PBE+D3(BJ) predicts that chalcopyrite cadmium silicon arsenide ((001) biaxial strain, ε = +3%) has a volume of 24.5 Å³ per atom.
MACE-MPA-0+D3(BJ) (machine-learned potential) predicts that the silver bismuth tantalum oxide AgBiTa2O7 in P4/mmm has a volume of 14.8 Å³ per atom.
DFT-PBEsol predicts that GeHfO3 in Amm2 has a volume of 13.8 Å³ per atom.
DFT-PBEsol gives the thallium lead telluride Tl4PbTe3 in I4/mcm a volume of 31.1 Å³ per atom. In the lab, it shows a volume of 31.96 Å³/atom (diffraction).
PET-MAD-S 1.6 (machine-learned potential) predicts that ordered PbS0.5Se0.5 in R-3m has a volume of 28.1 Å³ per atom.
PET-OMat-S (machine-learned potential) predicts that ZrC in P63/mmc (at 5 GPa) has a volume of 12.8 Å³ per atom. In the lab, ZrC (Fm-3m) at ambient pressure shows a volume of 12.98 Å³/atom (298 K, diffraction).
DFT-PBE gives TiMoN2O2 in C2/m ((010) biaxial strain, ε = -1%) a volume of 12.7 Å³ per atom.
DFT-PBEsol gives SiGeO4 in Cmmm (-2.25% biaxial strain in the (001) plane) a volume of 8.4 Å³ per atom.
PET-MAD-S 1.6 (machine-learned potential) gives the scandium thallium telluride ScTlTe2 in I4/mcm a volume of 34.4 Å³ per atom.
rev-vdW-DF2 predicts that ScInN2 in P4/mmm has a volume of 12.3 Å³ per atom.
DFT-PBEsol gives La2VMoN4 in P-6m2 a volume of 12.1 Å³ per atom.
DFT-PBE gives marcasite-type ruthenium diarsenide (uniaxial strain ε = -1.5% along [010]) a volume of 17.2 Å³ per atom. When unstrained RuAs2 (Pnnm) is measured, the volume is 16.61 Å³/atom (diffraction).
SevenNet-l3i5 (machine-learned potential) gives intermetallic WCoIr in Imma a volume of 13.8 Å³ per atom.
Tersoff (force field) predicts that ordered Ge0.875Si0.125 in Cmm2 ((001) biaxial strain, ε = +2%) has a volume of 23.0 Å³ per atom.
DFT-PBE predicts that the copper indium tin oxide CuInSnO4 in Pmc2_1 has a volume of 13.1 Å³ per atom.
DFT-PBE predicts that the chromium vanadium tantalum oxide CrV4TaO12 in Cmmm has a volume of 10.4 Å³ per atom.
DFT-PBEsol gives intermetallic TiMo3 in R-3m a volume of 15.3 Å³ per atom.
PET-OMat-S (machine-learned potential) predicts that kesterite copper zinc silicon selenide has a volume of 21.8 Å³ per atom.
DFT-r2SCAN gives VNBr in Cmmm (at 6 gigapascals) a volume of 14.5 Å³ per atom.
MEAM (force field) gives intermetallic Fe2Ni in P-3m1 ((10-10) biaxial strain, ε = +1.5%) a volume of 11.8 Å³ per atom.
PBE+D3(BJ) gives ordered InTe0.5Se0.5 in R3m a volume of 32.2 Å³ per atom.
PET-OMat-S (machine-learned potential) predicts that intermetallic Fe2PtPdNi4 in Pmmm has a volume of 12.4 Å³ per atom.
DFT-r2SCAN predicts that the sodium calcium bromide NaCaBr3 in Pm-3m has a volume of 36.0 Å³ per atom.
MACE-MPA-0 (machine-learned potential) gives In4PAs3 in Pmm2 a volume of 28.9 Å³ per atom.
PET-MAD-S 1.6+D3(BJ) (machine-learned potential) gives matlockite-type bismuth oxyiodide a volume of 24.1 Å³ per atom. In the lab, BiOI (P4/nmm) shows a volume of 24.34 Å³/atom (295 K, diffraction).
SevenNet-0 (machine-learned potential) gives alpha-gallium phosphate in P3_121 ((0001) biaxial strain, ε = -1.2%) a volume of 13.4 Å³ per atom. As measured, unstrained GaPO4 (P3121) has a volume of 12.74 Å³/atom (293 K, diffraction).
MACE-MPA-0 (machine-learned potential) predicts that intermetallic Ni2AuAg in Pmm2 (uniaxial strain ε = -3% along [100]) has a volume of 14.5 Å³ per atom.
PET-OMAD-S+D3(BJ) (machine-learned potential) predicts that the molybdenum chromium silicide MoCr2Si6 in C222 has a volume of 11.8 Å³ per atom.
DFT-PBEsol predicts that δ-vanadium nitride has a volume of 8.5 Å³ per atom. Measurements on it find a volume of 8.79 Å³/atom (diffraction).
DFT-PBEsol predicts that BAl2N3 in P3m1 has a volume of 9.0 Å³ per atom.
DFT-PBE gives the tantalum niobium carbide Ta2NbC3 in C2/m (chemically ordered, C2/m) a volume of 11.2 Å³ per atom.
TPSS predicts that the tungsten molybdenum carbide WMo5C6 in Amm2 (uniaxial strain ε = -1% along [001]) has a volume of 10.4 Å³ per atom.